Calculated properties

We ran r²SCAN on NaBa3NbO6 (R-3c) and found that its band gap's slope at 300 K (by vibrations at a fixed lattice) is -0.71 meV/K, its band gap's zero point shift (by vibrations at a fixed lattice) is -531 meV and its band gap's shift at 300 K (by vibrations at a fixed lattice) is -645 meV.

We ran r²SCAN on ZnIr2S4 (Fd-3m) and found that its band gap's slope at 300 K (by vibrations at a fixed lattice) is -0.34 meV/K, its band gap's zero point shift (by vibrations at a fixed lattice) is -59 meV and its band gap's shift at 300 K (by vibrations at a fixed lattice) is -126 meV.

We ran r²SCAN on Zn4Se3S (P-43m) and found that its band gap's slope at 300 K is -0.43 meV/K, its band gap's zero point shift is -90 meV, its band gap's shift at 300 K is -176 meV, its band gap's change from 0 to 300 K is -86 meV and its mean electronic permittivity is 6.20.

When BeCu2SnTe4 (#82) is calculated with r²SCAN, the band gap's slope at 300 K is -0.15 meV/K, the band gap's zero point shift is -25 meV, the band gap's shift at 300 K is -58 meV, the band gap's change from 0 to 300 K is -33 meV and the mean electronic permittivity is 13.20.

We ran r²SCAN on As4BeCdGe2 (#82) and found that its band gap's slope at 300 K (by thermal expansion) is -0.04 meV/K, its band gap's zero point shift (by thermal expansion) is -8 meV and its band gap's shift at 300 K (by thermal expansion) is -14 meV.

We ran r²SCAN on In7AlSb8 (F-43m) and found that its band gap's slope at 300 K (by vibrations at a fixed lattice) is -0.19 meV/K, its band gap's zero point shift (by vibrations at a fixed lattice) is -18 meV and its band gap's shift at 300 K (by vibrations at a fixed lattice) is -63 meV.

We ran r²SCAN on delafossite CuAlO2 (R-3m) and found that its band gap's slope at 300 K is -0.36 meV/K, its band gap's zero point shift is -312 meV, its band gap's shift at 300 K is -375 meV, its band gap's change from 0 to 300 K is -63 meV and its mean electronic permittivity is 5.30. In the lab, CuAlO2 (R-3m) shows an electronic permittivity of 3.6 (single crystal, along c, refractive index from interference fringes).

When ordered In0.5Al0.5Sb (#115) is calculated with r²SCAN, the band gap's slope at 300 K (by thermal expansion) is -0.04 meV/K, the band gap's zero point shift (by thermal expansion) is -9 meV and the band gap's shift at 300 K (by thermal expansion) is -16 meV.

When Ba3O5Si (#140) is calculated with r²SCAN, the band gap's slope at 300 K (by vibrations at a fixed lattice) is -0.83 meV/K, the band gap's zero point shift (by vibrations at a fixed lattice) is -475 meV and the band gap's shift at 300 K (by vibrations at a fixed lattice) is -620 meV.

When ordered MoSe1.5S0.5 (#156) is calculated with r²SCAN, the band gap's slope at 300 K (by vibrations at a fixed lattice) is -0.19 meV/K, the band gap's zero point shift (by vibrations at a fixed lattice) is -34 meV and the band gap's shift at 300 K (by vibrations at a fixed lattice) is -70 meV.

When Al4CO4 (#36) is calculated with r²SCAN, the band gap's slope at 300 K is -0.70 meV/K, the band gap's zero point shift is -708 meV, the band gap's shift at 300 K is -817 meV, the band gap's change from 0 to 300 K is -109 meV and the mean electronic permittivity is 3.10.

When ordered In0.25Al0.75As (#215) is calculated with r²SCAN, the band gap's slope at 300 K is -0.46 meV/K, the band gap's zero point shift is -90 meV, the band gap's shift at 300 K is -181 meV, the band gap's change from 0 to 300 K is -91 meV and the mean electronic permittivity is 9.00.

We ran r²SCAN on huntite-type Al3B4O12Y and found that its band gap's slope at 300 K is -0.59 meV/K, its band gap's zero point shift is -1182 meV, its band gap's shift at 300 K is -1282 meV, its band gap's change from 0 to 300 K is -100 meV and its mean electronic permittivity is 3.10.

We ran r²SCAN on Ge2LiN3 (#36) and found that its band gap's slope at 300 K is -0.76 meV/K, its band gap's zero point shift is -410 meV, its band gap's shift at 300 K is -524 meV, its band gap's change from 0 to 300 K is -114 meV and its mean electronic permittivity is 4.80.

We ran r²SCAN on Al2As2CaO7 (#155) and found that its band gap's slope at 300 K (by vibrations at a fixed lattice) is -1.08 meV/K, its band gap's zero point shift (by vibrations at a fixed lattice) is -810 meV and its band gap's shift at 300 K (by vibrations at a fixed lattice) is -1010 meV.

When beta-P2Zn is calculated with r²SCAN, the band gap's slope at 300 K (by thermal expansion) is 0.00 meV/K, the band gap's zero point shift (by thermal expansion) is -1 meV and the band gap's shift at 300 K (by thermal expansion) is -1 meV.

We ran r²SCAN on cubic AlSb and found that its band gap's slope at 300 K is -0.36 meV/K, its band gap's zero point shift is -49 meV, its band gap's shift at 300 K is -128 meV, its band gap's change from 0 to 300 K is -79 meV and its mean electronic permittivity is 10.20. Measurements on AlSb (F-43m) find an electronic permittivity of 10.24 (300 K).

When wurtzite AsGa (#186) is calculated with r²SCAN, the band gap's slope at 300 K (by vibrations at a fixed lattice) is -0.23 meV/K, the band gap's zero point shift (by vibrations at a fixed lattice) is -31 meV and the band gap's shift at 300 K (by vibrations at a fixed lattice) is -83 meV.

When ordered Hg0.125Cd0.875Te (#216) is calculated with r²SCAN, the band gap's slope at 300 K (by vibrations at a fixed lattice) is -0.17 meV/K, the band gap's zero point shift (by vibrations at a fixed lattice) is -34 meV and the band gap's shift at 300 K (by vibrations at a fixed lattice) is -75 meV.

We ran r²SCAN on Se3SiTl2 (#2) and found that its band gap's slope at 300 K (by vibrations at a fixed lattice) is -0.59 meV/K, its band gap's zero point shift (by vibrations at a fixed lattice) is -94 meV and its band gap's shift at 300 K (by vibrations at a fixed lattice) is -233 meV.

When ordered Ga0.2Al0.8P (#44) is calculated with r²SCAN, the band gap's slope at 300 K (by vibrations at a fixed lattice) is -0.35 meV/K, the band gap's zero point shift (by vibrations at a fixed lattice) is -95 meV and the band gap's shift at 300 K (by vibrations at a fixed lattice) is -162 meV.

We ran r²SCAN on CdGeN2 (#33) and found that its band gap's slope at 300 K (by vibrations at a fixed lattice) is -0.37 meV/K, its band gap's zero point shift (by vibrations at a fixed lattice) is -184 meV and its band gap's shift at 300 K (by vibrations at a fixed lattice) is -250 meV.

We ran r²SCAN on N2O3Ti3 (#63) and found that its band gap's slope at 300 K is -0.03 meV/K, its band gap's zero point shift is -253 meV, its band gap's shift at 300 K is -245 meV, its band gap's change from 0 to 300 K is 8 meV and its mean electronic permittivity is 7.70.

When ordered Ga0.25Al0.75Sb (#215) is calculated with r²SCAN, the band gap's slope at 300 K is -0.29 meV/K, the band gap's zero point shift is -45 meV, the band gap's shift at 300 K is -108 meV, the band gap's change from 0 to 300 K is -63 meV and the mean electronic permittivity is 11.20.

When O8Sr6Ti (#225) is calculated with r²SCAN, the band gap's slope at 300 K (by vibrations at a fixed lattice) is -0.88 meV/K, the band gap's zero point shift (by vibrations at a fixed lattice) is -578 meV and the band gap's shift at 300 K (by vibrations at a fixed lattice) is -697 meV.

When Ba2InO6Ta (#225) is calculated with r²SCAN, the band gap's slope at 300 K is -0.87 meV/K, the band gap's zero point shift is -593 meV, the band gap's shift at 300 K is -740 meV, the band gap's change from 0 to 300 K is -147 meV and the mean electronic permittivity is 4.30.

We ran r²SCAN on P2S6Zr (#84) and found that its band gap's slope at 300 K is -0.44 meV/K, its band gap's zero point shift is -140 meV, its band gap's shift at 300 K is -219 meV, its band gap's change from 0 to 300 K is -79 meV and its mean electronic permittivity is 5.60.

When anhydrite (CaO4S) is calculated with r²SCAN, the band gap's slope at 300 K is -1.52 meV/K, the band gap's zero point shift is -801 meV, the band gap's shift at 300 K is -1065 meV, the band gap's change from 0 to 300 K is -264 meV and the mean electronic permittivity is 2.60. Experiment gives CaO4S (Cmcm) an electronic permittivity of 2.5 (anhydrite, polycrystal, at optical frequencies).

We ran r²SCAN on chalcopyrite As2GeZn (#122) and found that its band gap's slope at 300 K is -0.33 meV/K, its band gap's zero point shift is -53 meV, its band gap's shift at 300 K is -121 meV, its band gap's change from 0 to 300 K is -68 meV and its mean electronic permittivity is 13.60.

We ran r²SCAN on chalcopyrite BCuS2 and found that its band gap's slope at 300 K (by vibrations at a fixed lattice) is -0.14 meV/K, its band gap's zero point shift (by vibrations at a fixed lattice) is -93 meV and its band gap's shift at 300 K (by vibrations at a fixed lattice) is -111 meV.

We ran r²SCAN on ordered Cd0.125Zn0.875Se (#216) and found that its band gap's slope at 300 K (by vibrations at a fixed lattice) is -0.30 meV/K, its band gap's zero point shift (by vibrations at a fixed lattice) is -62 meV and its band gap's shift at 300 K (by vibrations at a fixed lattice) is -127 meV.

When Mg3O8V2 (#64) is calculated with r²SCAN, the band gap's slope at 300 K (by vibrations at a fixed lattice) is -0.72 meV/K, the band gap's zero point shift (by vibrations at a fixed lattice) is -821 meV and the band gap's shift at 300 K (by vibrations at a fixed lattice) is -919 meV.